Computed values

Measurements on unstrained GeO2 (rutile, P42/mnm) find a highest zone-centre phonon of 870 cm⁻¹ (single crystal, nonpolarized backscattering Raman). PBEsol predicts that cristobalite-type germanium(IV) oxide in P4_12_12 ((100) biaxial strain, ε = -1%) (remark: without LO-TO splitting) has an ω_max(Γ) of 909 cm-1.
r2SCAN predicts that Ag2In2Se3S in Pm (+2% strain along the [010] axis, no transverse cell relaxation) (remark: without LO-TO splitting) has an ω_max(Γ) of 336 cm-1.
LDA predicts that BiTe3 in P4/mmm (remark: without LO-TO splitting) has an ω_max(Γ) of 152 cm-1.
HISS predicts that RuNiZnGa in F-43m (remark: without LO-TO splitting) has an ω_max(Γ) of 244 cm-1.
PBEsol gives Y3ScPt4 in P4/mmm (remark: without LO-TO splitting) an ω_max(Γ) of 263 cm-1.
r2SCAN predicts that SrLi2GeS2Se2 in C2 ((001) biaxial strain, ε = +2%) (remark: without LO-TO splitting) has an ω_max(Γ) of 376 cm-1.
PET-OMat-S (machine-learned potential) predicts that Ba2IrZnO6 in Fm-3m ((001) biaxial strain, ε = +1%) (remark: not the ground state; without LO-TO splitting) has an ω_max(Γ) of 697 cm-1.
r2SCAN predicts that In6AlAs6Sb in R3m (remark: without LO-TO splitting) has an ω_max(Γ) of 322 cm-1.
HSE06 gives MgLuCu3Ag in R3m (remark: without LO-TO splitting) an ω_max(Γ) of 252 cm-1.
PBEsol predicts that antiperovskite Co3InN (remark: without LO-TO splitting) has an ω_max(Γ) of 528 cm-1.
r2SCAN predicts that Bi2OS2 in Ibam (remark: without LO-TO splitting) has an ω_max(Γ) of 445 cm-1.
HSE06 gives Cd3In3P3Se2S in Cm (at 0.5 GPa) (remark: without LO-TO splitting) an ω_max(Γ) of 348 cm-1.
r2SCAN+D3(BJ) predicts that SrBi2HfO6 in R3 (at 4 GPa) (remark: without LO-TO splitting) has an ω_max(Γ) of 653 cm-1.
rVV10 gives CdPb2As2 in R-3m (remark: without LO-TO splitting) an ω_max(Γ) of 149 cm-1.
HSEsol gives fluorite-type PtIn2 (remark: without LO-TO splitting) an ω_max(Γ) of 144 cm-1.
r2SCAN predicts that Pd2CuSn4 in R-3m (at 3 GPa) (remark: without LO-TO splitting) has an ω_max(Γ) of 229 cm-1.